First-principles data

Task: estimate the GLLB-SC result for an isolated sheet of Pb₃GeSSe₂Te (uniaxially strained by -0.75% along a shortest lattice vector).
Answer: calculated band gap 1.91 eV

Q: What does PBEsol+D3(BJ) give for Se₃Cl₂ (P2₁/c) (-1.2% uniaxial strain parallel to [100])?
A: The calculated band gap is 1.51 eV.

Q: What does HSE06@PBE give for ordered Mg₀.₂₅Zn₀.₇₅O (P3m1) ((0001) biaxial strain, ε = +1%)?
A: The calculated band gap is 2.99 eV.
In experiments on Mg0.25Zn0.75O (alloy, P63mc), the band gap is 3.83 eV (film, optical absorption).

Task: estimate the GW (G0W0 from PBE) result for Si₃GeSn₂ (I4̄m2) (pressurized to 3 GPa).
Answer: calculated band gap 0.77 eV

Q: What does hybrid DFT (HSE06) give for ordered Rb₀.₅K₀.₅H₂N (Pm) (+1.5% uniaxial strain parallel to [100])?
A: The calculated band gap is 3.68 eV.

Q: What does hybrid DFT (HSE06) give for B₆N₅As (Cm)?
A: The calculated band gap is 1.41 eV.

Q: What does HSE06@PBE give for CdSnO₃ (C2/m) (-3% (001) biaxial strain, out-of-plane dimension fixed)?
A: The calculated band gap is 2.27 eV.
As measured, unstrained CdSnO3 (perovskite) has a band gap of 3.0 eV.

Q: What does DFT (PBEsol) give for anti-PbCl2-type Rb₂Te (cell parameters taken from Cs₂Te)?
A: The calculated band gap is 1.54 eV.
As measured, unstrained Rb2Te (phase not stated) has a band gap of 3.3 eV.

Q: What does DFT-LDA give for β-Ag2Te (P21/c) (+1.5% biaxial strain in the (001) plane, other dimensions held)?
A: The calculated band gap is 0.00 eV.
Measurements on unstrained Ag2Te (P21/c) find a band gap of 0.06 eV.

Task: estimate the DFT (PBE) result for MgHfTa2O8 (C2) (+1% uniaxial strain along [001], other dimensions held).
Answer: calculated band gap 3.82 eV

Q: What does PW91 give for TaMoS₄ (Cm) (+1.5% (100) biaxial strain, out-of-plane dimension fixed)?
A: The calculated band gap is 0.00 eV.

Task: estimate the HSE06@PBE result for CaSO₄ (F4̄3m) (+1% uniaxial strain parallel to [001]).
Answer: calculated band gap 6.68 eV

Q: What does DFT (PBE) give for an isolated sheet of ordered W₀.₅Mo₀.₅Se₂ (under an in-plane biaxial strain of -2.4%)?
A: The calculated band gap is 1.44 eV.

Task: estimate the HSE06@PBE result for rhombohedral Al4C3 (R-3m) (-1.6% biaxial strain in the (0001) plane).
Answer: calculated band gap 2.24 eV
When unstrained Al4C3 (R-3m) is measured, the band gap is 2.3 eV (single crystal, optical absorption).

Task: estimate the DFT-LDA result for GeSi₂O₆ (C2) ((001) biaxial strain, ε = +1%).
Answer: calculated band gap 4.67 eV

Task: estimate the DFT (r2SCAN) result for ordered Sc₀.₅Al₀.₅N (R3̄m).
Answer: calculated band gap 1.18 eV

Task: estimate the DFT (r2SCAN) result for RbBe₂BO₃F₂ (R32) ((0001) biaxial strain, ε = -1.2%).
Answer: calculated band gap 6.68 eV
Experimentally, unstrained RbBe2BO3F2 (R32) has an optical gap of 8.18 eV (UV absorption edge).

Q: What does hybrid DFT (HSE06) give for ZrNF (F4̄3m)?
A: The calculated band gap is 4.62 eV.

Q: What does HSEsol give for LuNbO₄ (P2/c)?
A: The calculated band gap is 4.89 eV.

Q: What does HSE03 give for an isolated sheet of GeSe?
A: The calculated band gap is 1.18 eV.

Q: What does DFT (PBE) give for ordered CoGe₀.₂₅Si₀.₇₅ (P2₁) (pressurized to 5 GPa)?
A: The calculated band gap is 0.00 eV.

Q: What does GW (G0W0 from LDA) give for wurtzite BeS (P6₃mc) (pressurized to 10 GPa)?
A: The calculated band gap is 4.84 eV.
Measurements on BeS (F-43m) at ambient pressure find a band gap of 5.5 eV.

Q: What does TPSS give for BC8 Sn?
A: The calculated band gap is 0.00 eV.
Experiment gives Sn (α) a band gap of 0.0 eV (0 K, direct).

Q: What does PBE0 give for ordered In₀.₅Al₀.₅BN₂ (Pm)?
A: The calculated band gap is 2.72 eV.